At the DFT (PBEsol) level, cotunnite-type CaF2(010) surface (slab thickness = 7.1 Å) shows an average distance from each atom to its closest neighbor of 2.240 Å, a height difference between the highest and lowest nuclei in the film of 6.088 Å and a minimum nearest-neighbour distance of 2.225 Å.

According to DFT (PBE), S(Se)[0] in ZrWS3Se (P3m1) (24-atom supercell, referenced to the pure elements) (remark: doubtful: it includes the strain energy of another functional's geometry) has an E_form of -0.5 eV.

At the WC level, HfO2(100) surface (P42/nmc) (slab thickness = 3.6 Å) shows an ionization energy of 6.2 eV.

At the PET-MAD-S 1.6 (machine-learned potential) level, vacancy-ordered double perovskite K2TiCl6 shows an enthalpy of formation of -2.1 eV/atom. In experiments on K2TiCl6 (Fm-3m), the formation enthalpy is -1747 kJ/mol.

According to DFT (r2SCAN), Pb substituting for Al (site 2 of 4) in Al8As7Sb (C2) (1 in 16) has a unit-cell parameter a of 12.95 Å, a unit-cell parameter b of 5.787 Å, a c of 11.57 Å, an average distance from the dopant site to its 4 nearest neighbors of 2.812 Å and a volumetric strain based on volume per atom of 2.375 %.

According to DFT (PBE), Na3LiH4 (Pm-3m) has an average electronic part of the relative permittivity of 3.271.

At the DFT-LDA level, a 2D sheet of tetragonal SnO (number of layers: 1) shows a computed Eg^dir of 3.063 eV. Experiment gives bulk SnO (P4/nmm) a smallest direct gap of 2.5 eV.

According to DFT (r2SCAN), V(Ti)[0] (next to 6 S) in a sheet of Ti3S5Se (27-atom supercell, referenced to the pure elements) has an E_form of 6.2 eV.

At the MACE-MPA-0 (machine-learned potential) level, FeCl2 (P42/mnm) (remark: not the ground state) shows an atomic volume of 22 A^3/atom. Experimentally, FeCl2 (R-3m) has a volume of 21.91 Å³/atom (diffraction).

At the r2SCAN+rVV10 level, N(C) (site 1 of 6) in HfTaC2 (Cm) (N doping level: 16.7%) shows a density of states within about 0.4 eV of the Fermi energy of 0.263 states/eV per atom.

According to hybrid DFT (HSE06), TaVO5(010) surface (P21/m) (slab thickness = 5.6 Å) has a CBM depth below vacuum of 4.5 eV.

According to DFT (PBEsol), the (110) surface of L10 NiFe (P4/mmm) (10.7 Å film) has an electron work function of 4.7 eV.

According to BLYP, Ir(Mn)[0] in half-Heusler IrMnSb (F-43m) (24-atom supercell, referenced to the pure elements) (remark: doubtful: it includes the strain energy of another functional's geometry) has an E_form of 1.3 eV.

According to DFT (PBE), ZrP2 (Pnma) has a unit-cell parameter a of 6.504 Å, a unit-cell parameter b of 3.521 Å and a c of 8.804 Å. Experimentally, it has a = 6.505, b = 3.517, c = 8.757 Å (diffraction, on the paper's own axes).

According to PET-MAD-S 1.6+D3(BJ) (machine-learned potential), In3Se2S (Cm) has a lowest zone-center optical phonon frequency (negative if imaginary) of 38.23 cm^-1.

According to HSE06@PBE, GaAl4As5(100) surface (Imm2) (slab thickness = 4.0 Å) has a CBM depth below vacuum of 3.4 eV.

At the RPBE level, I(Br) in Li5Cl3Br2 (R-3m) (sublattice concentration 1/8) shows a computed largest energy gap near the Fermi level of 4.950 eV and a computed highest occupied to lowest unoccupied eigenvalue gap of 4.950 eV.

According to HSE06@PBE, Li2GeWO6(11-20) surface (R-3) (slab thickness = 10.1 Å) has a computed bandgap energy of 3.9 eV.

According to DFT (PBE), Si5CGe4(100) surface (Imm2) (slab thickness = 3.7 Å) has a CBM depth below vacuum of 4.2 eV.

According to PET-OMat-S (machine-learned potential), 2H-BaMnO3 (P63/mmc) has an atomic volume of 14 A^3/atom. Experimentally, it has a volume of 13.54 Å³/atom (diffraction).

According to DFT (PBE), ZrO2 (P42/nmc) has a unit-cell parameter a of 3.611 Å, a c of 5.266 Å, a density ρ of 5.960 g/cm3, an average distance from each atom to its closest neighbor of 2.072 Å and a minimum nearest-neighbour distance of 2.072 Å. As measured, ZrO2 (P42/nmc) has a = 5.11 Å (tetragonal, face-centred fluorite-type cell) and a density of 6.1 g/cm³ (tetragonal, theoretical density).

At the DFT (PBEsol) level, Hf4C3N (Pm-3m) shows a density of states within about 0.4 eV of the Fermi energy of 0.179 states/eV per atom.

According to DFT (r2SCAN), Pb2SnSe3 (P-3m1) has a computed bandgap energy of 0.3 eV. Experimentally, Pb2SnSe3 (alloy, Fm-3m) has a band gap of 0.1 eV (film, doped, 2 K, infrared Landau-level magneto-spectroscopy).

According to DFT (PBEsol), S(N) (next to 3 In and 3 Sc) in YScInN3 (P-3m1) (sublattice concentration 1/18) has a computed largest energy gap near the Fermi level of 1.099 eV and a computed highest occupied to lowest unoccupied eigenvalue gap of 0.000 eV.